Calculated properties

MgZr2O5 (Cmcm) was studied in rigid-ion Morse (force field), where its volume equals 13.8 Å³/atom.
CaAgCoAs2 (I-4m2) was studied in DFT (PBEsol) (remark: not the ground state), where its volume equals 18.1 Å³/atom.
Within DFT (PBE), Ga3PNSb (Imm2) is found to have a volume of 20.0 Å³/atom.
Within SevenNet-l3i5 (machine-learned potential), OsRh3B8 (Amm2) ((001) biaxial strain, ε = -0.8%) is found to have a volume of 9.2 Å³/atom.
Zn2SnGeO6 (R3) (4 GPa) was studied in rigid-ion Morse (force field), where its volume equals 10.2 Å³/atom.
CuAu-ordered AlGaAs2 (P-4m2) ((110) biaxial strain, ε = +3%) was studied in DFT (r2SCAN), where its volume equals 23.5 Å³/atom.
Within PW91, NbP (Fm-3m) is found to have a volume of 16.5 Å³/atom.
Within DFT (PBEsol), Ti2AgN2 (P4mm) (10 GPa) is found to have a volume of 13.7 Å³/atom.
simple cubic antimony (0.5 GPa) was studied in RPBE, where its volume equals 30.5 Å³/atom. When Sb (Pm-3m) at ambient pressure is measured, the volume is 31.55 Å³/atom (diffraction).
Within PBE+D3(BJ), 2H β-gallium(II) selenide is found to have a volume of 24.4 Å³/atom. Experiment gives it a volume of 24.24 Å³/atom (diffraction).
CuCdSn2O6 (R3) was studied in DFT (PBE), where its volume equals 12.6 Å³/atom.
Ba2AuGaH8 (P4mm) was studied in PBE+D3(BJ), where its volume equals 13.2 Å³/atom.
Within DFT (PBEsol), GeSi7 (R3m) is found to have a volume of 20.4 Å³/atom.
SnGe2Si3N8 (C2/m) was studied in DFT (PBEsol), where its volume equals 9.6 Å³/atom.
Within GFN1-xTB (tight binding), W3NbS5Se3 (P3m1) is found to have a volume of 17.5 Å³/atom.
Within DFT (PBE), HfTiGe2Si2 (F222) (-0.8% biaxial strain in the (010) plane) is found to have a volume of 16.0 Å³/atom.